Crystal, Space group, System, Method, Result, expt.
Th3P4-type Th3As4, -, -, DFT-HSE06, calculated direct band gap 0.74 eV, band gap = 0.43 eV (experimental value quoted from the Gmelin handbook)
trigonal lutetium oxyselenide, P-3m1, -, r²SCAN+rVV10, enthalpy of formation -3.4 eV/atom, -
tetragonal Ta2Co2InSb (tantalum cobalt indium antimonide), P-4m2, temperature: 300, Boltzmann equation in the hybrid HSE06, "mean phonon thermal conductivity at room temperature from Boltzmann transport with the HSE06 hybrid functional 19.28 W m-1 K-1; smallest principal value of the HSE06 BTE lattice thermal conductivity tensor at room temperature 18.37 W m-1 K-1; max/min LTC anisotropy at room temperature (DFT-HSE06 + BTE) 1.07; mean ratio of phonon linewidth to phonon frequency at room temperature from the Boltzmann equation with HSE06 force constants 0.55 %; relative coherence contribution to the lattice thermal conductivity at room temperature (BTE, HSE06) 0.47 %", -
Y4Cu2O7, C2/m, -, r²SCAN+U, total magnetic moment per atom 0.0 Bohr magnetons per atom, -
tetragonal HgCu2SiSe4, I-42m, (101) surface plane, DFT-r2SCAN, surface energy per unit area 0.4 J m-2, -
orthorhombic intermetallic Pt3Zn2Ga, Pmmm, -, optB86b-vdW, ρ 15.03 g/cm3; signed distance to the hull of all other phases (positive above) 30 meV/atom; DOS(EF) 0.21 per eV per atom, -
trigonal HfYN2Cl, P3m1, -, DFT-r2SCAN, V/N 18 Å³ per atom, -
orthorhombic TiGeO4, Cmmm, -, DFT-HSE06, calculated direct band gap 2.90 eV, -
triclinic Re2Mo10ThPbSe4S12, P-1, "temperature: 300, mass of: Pb, mass: 52.0", "Boltzmann equation in r²SCAN, with Pb's mass set to 52", "r2SCAN Boltzmann-transport lattice thermal conductivity κ_lat at room temperature, averaged over x, y and z, with the mass of one element artificially changed 1.28 W m-1 K-1; lattice thermal conductivity along the most conductive direction at room temperature (BTE, r2SCAN, atomic mass of one element changed) 1.56 W m-1 K-1; κ_lat along the lowest-conductivity axis (T = 300 K, BTE, r²SCAN, mass of one atomic species changed) 0.89 W m-1 K-1; r2SCAN-BTE phonon thermal conductivity anisotropy factor (highest/lowest direction) at room temperature after changing the atomic mass of one element 1.75; mean phonon thermal conductivity of the isotopically pure crystal at room temperature from the Boltzmann transport equation in r2SCAN, with the mass of one element altered 1.29 W m-1 K-1; r²SCAN BTE mode-averaged phonon linewidth normalized by frequency at room temperature with mass substitution on one element 1.94 %", -
rhombohedral Ca2SrLi2Ge2Te4Se2, R-3m, -, r²SCAN+rVV10, rigidity modulus 29 GPa; Young's modulus E 71 GPa, -
tetragonal SnZnTeO6, P4_2nm, -, DFT-r2SCAN, enthalpy of formation -1.5 eV/atom, -
YRu3B2, P6/mmm, -, r²SCAN+rVV10, ωp (maximum over directions) 5.43 eV; difference between the maximum and minimum plasma frequencies 1.50 eV, -
hexagonal HoTaB4 (holmium tantalum boride), P6/mmm, -, DFT-r2SCAN, V/N 10 Å³ per atom, -
tetragonal Sc5Zr2TiN8 (scandium zirconium titanium nitride), I4/mmm, -, DFT-r2SCAN, V/N 11 Å³ per atom, -
orthorhombic intermetallic FeNiPtCu, Pmmm, -, "phonons alone in PBEsol, with the spins held in order, at 300 K", phonon-limited electrical resistivity at room temperature 3.82 micro-ohm cm; mean free path of conduction electrons at room temperature limited by lattice vibrations alone 44.0 nm, -
ZnSnAs2, P-42c, -, r²SCAN+rVV10, ρ 5.56 g/cm3; signed distance to the hull of all other phases (positive above) -96 meV/atom; cohesive energy of the solid 3.06 eV/atom, "ZnSnAs2 (I-42d): density = 5.53 g/cm³ (298 K, pycnometry)"
Na2HgGeS4, I-42m, -, "r²SCAN, averaged at 300 K, over all directions", average hole effective mass 1.66 m0, -
hexagonal Ti2AsSe, P6_3/mmc, -, r²SCAN+rVV10, enthalpy of formation -1.2 eV/atom, -
spinel CoFe2S4, Fd-3m, -, DFT-r2SCAN, V/N 17 Å³ per atom, -
orthorhombic UCrC2 (uranium chromium carbide), Pnma, -, DFT-r2SCAN, total magnetic moment per atom 0.0 Bohr magnetons per atom, -
orthorhombic HgAsP, I2_12_12_1, (011) surface plane, DFT-r2SCAN, surface energy per unit area 0.6 J m-2, -
cubic intermetallic ScZn3, Pm-3m, (211) surface plane, DFT-r2SCAN, work function φ 3.5 eV, -
orthorhombic bismuth pyrotitanate, Ima2, -, DFT-r2SCAN, ρ 7.25 g/cm3; signed distance to the hull of all other phases (positive above) 18 meV/atom; cohesive energy of the solid 5.49 eV/atom, -
monoclinic InSe2 (indium selenide), C2/m, -, r²SCAN+rVV10, calculated direct band gap 0.79 eV, -
orthorhombic LiMg4Cu4Ge4 (lithium magnesium copper germanide), Pmm2, -, r²SCAN+rVV10, plasma energy (minimum over polarisation directions) 3.43 eV; ratio of the two largest principal plasma energies (smaller/larger) 0.99; planar-surface αs 43 %, -
rhombohedral Ir2Pt6BeSi3 (iridium platinum beryllium silicide), R3m, (10-17) surface plane, DFT-r2SCAN, surface energy per unit area 2.1 J m-2, -
CaCuP3, P212121, -, "a search for other structures (r²SCAN, from learned potentials' guesses)", energy of the lowest-lying other polymorph found by crystal structure prediction with respect to the given structure 16 meV/atom, -
hexagonal zirconium diiodide, P6_3/mmc, -, "a learned potential, harmonic, on a structure that the potential relaxed and DFT didn't", "lowest Γ-point optical phonon frequency from a machine-learned potential (negative if imaginary) 18 cm-1; highest Γ-point phonon frequency without LO-TO splitting (machine-learning potential) 242 cm-1; minimum phonon frequency over cell-doubling q-points with a machine-learned interatomic potential (negative values denote imaginary frequencies) 12 cm-1; MLIP minimum phonon frequency ω_min (negative if imaginary, otherwise 0) 0 cm-1; maximum phonon frequency (machine-learning potential) 242 cm-1; average phonon frequency from a machine-learning interatomic potential 135 cm-1", -
tetragonal Ca4MgS5 (calcium magnesium sulfide), I4/m, (310) surface plane, DFT-r2SCAN, surface energy per unit area 0.5 J m-2, -
rhombohedral Ge4Te3S, R-3m, temperature: 300, r²SCAN+rVV10, c-axis κ_lat at room temperature from first-principles Boltzmann transport (r²SCAN) 0.59 W m-1 K-1, -
monoclinic double perovskite CoPb2TeO6, P2_1/c, -, r²SCAN+U, rigidity modulus 41 GPa; Young's modulus E 112 GPa, -
monoclinic Au2Pd4Ag4Po4Te7, C2/m, -, r²SCAN+rVV10, ρ 9.71 g/cm3; signed distance to the hull of all other phases (positive above) 97 meV/atom; cohesive energy of the solid 3.23 eV/atom; DOS(EF) 0.55 per eV per atom, -